Calculated properties

NbVO5 (space group Cm), (010) surface, 9.3 Å film by RPBE (remark: doubtful: it includes the strain energy of another functional's geometry) => surface energy 0.44 J/m²
ordered Hf₀.₅Ti₀.₅O₂ (space group I-4m2), (100) face, 5.8 Å slab by HSEsol => computed band gap 4.12 eV [experiment: Hf0.5Ti0.5O2 (orthorhombic, Pbcn): optical gap 3.42 eV (film, as deposited, indirect allowed transition, XPS Hf:Ti 0.48:0.52, optical absorption)]
La₂YLuO₆ (space group P3m1) by MACE-MPA-0+D3(BJ) (machine-learned potential) => elastic constant C11 186.7 GPa, elastic constant C12 148.7 GPa, elastic constant C13 88.10 GPa, elastic constant C33 156.7 GPa, elastic constant C44 64.64 GPa
Heusler CrFe₂Al, (110) face, 4.0 Å slab by DFT-PBEsol (remark: doubtful) => work function 4.85 eV
WCoAl (space group P3112) by DFT (LDA) => volume 12.9 Å³ per atom
Ge₃N₄ (germanium nitride), slab model of the (0001) surface, roughly 8 angstroms thick by HSE06@PBE => electron affinity 4.92 eV
Al₈AsP₃Bi₄ (space group R3m) by DFT-PBE => volume 26.8 Å³ per atom
Cs₂NbSbO₆ (space group Fm-3m) by DFT-PBEsol => volume 13.8 Å³ per atom
Mo3Se2S4, sheet by HSE03 => ionization potential 5.99 eV
CoAl₂ (space group P2/m), (001) face, 19.0 Å slab by DFT-PBE => density of states within about 0.2 eV of the Fermi level 0.587 states/eV per atom
beta-gallium(III) oxide by DFT-PBE => formation energy -1.82 eV per atom [experiment: formation enthalpy -1089 kJ/mol, or -2.258 eV/atom (298 K, Kubaschewski thermochemical tables)]
orthorhombic nickel germanide by DFT-r2SCAN (remark: doubtful: it includes the strain energy of another functional's geometry) => formation energy -0.26 eV per atom